Calculated properties

We ran r2SCANh on chalcopyrite-type zinc tin antimonide and found that its calculated VBM–CBM gap is 0.6 eV. When it is measured, the band gap is 0.4 eV (chalcopyrite, 298 K).
We ran revTPSS on TeI4 [I41/amd] (remark: it relaxed far from the starting structure) and found that its cell parameter a is 20.948 Å and its cell parameter along the c axis is 11.796 Å. In experiments on it, a = 16.12, c = 11.2 Å (tetragonal, X-ray diffraction).
We ran r2SCAN meta-GGA on Hg<sub>3</sub>AsS<sub>4</sub>Br [P6<sub>3</sub>mc, #186] and found that its volume per atom is 26 A^3/atom.
We ran DFT (PBE) on Sr<sub>4</sub>V<sub>2</sub>O<sub>4</sub>(Se<sub>2</sub>O<sub>5</sub>)(SeO<sub>3</sub>)<sub>4</sub> [Fdd2, #43] and found that its unit cell dimension b is 26.128 Å and its cell parameter along the c axis is 13.278 Å. Experiment gives it a = 12.158, b = 25.161 Å (single crystal, 296 K, single-crystal X-ray diffraction, on the paper's own axes).
We ran DFT (PBE) on Co2MnGe [Fm-3m] and found that its Co spin moment is 1.03 Bohr magnetons and its Mn spin moment is 2.98 Bohr magnetons. When it is measured, the ordered moment is 0.75 μB (for Co, spin moment, neutron scattering) and the ordered moment is 3.25 μB (for Mn, XMCD).
When alpha-niobium hemicarbide [Pnma, #62] is calculated with r2SCAN meta-GGA, the volume per atom is 14 A^3/atom.
When Ir3Ge7-type trimolybdenum heptaantimonide is calculated with r2SCAN+rVV10, the longitudinal sound speed is 4.80 km/s, the S-wave velocity V<sub>S</sub> is 2.59 km/s and the T<sub>Debye</sub> is 307 K. As measured, it has a Debye temperature of 283 K (polycrystal, calorimetric, relaxation calorimetry).
When rock-salt lithium hydride is calculated with vdW-DF-cx, the elastic tensor component C<sub>33</sub> is 80.8 GPa, the elastic tensor component C<sub>44</sub> is 47.2 GPa and the elastic tensor component C<sub>66</sub> is 47.2 GPa. In experiments on LiH (Fm-3m), the C44 is 45.9 GPa (single crystal, 298 K, 7Li isotope, adiabatic).
When ScCl3 [R-3] is calculated with r2SCAN+rVV10, the energy of cohesion is 4.55 eV/atom. In the lab, it shows a cohesive energy of 4.45 eV per atom (heats of formation).
We ran DD-RSH-CAM with spin-orbit coupling on BaLa<sub>2</sub>In<sub>2</sub>S<sub>7</sub> [Pbam, #55] (on the r2SCAN structure) and found that its calculated minimum vertical gap between the valence and conduction bands is 2.56 eV.
When BaSm2CuO5 [Pnma] is calculated with revPBE+D3, the formation energy is -2.6 eV/atom.
When InI (indium monoiodide) [Cmcm, #63] (on the r2SCAN+rVV10 structure) is calculated with HLE17, the calculated VBM–CBM gap is 1.8 eV.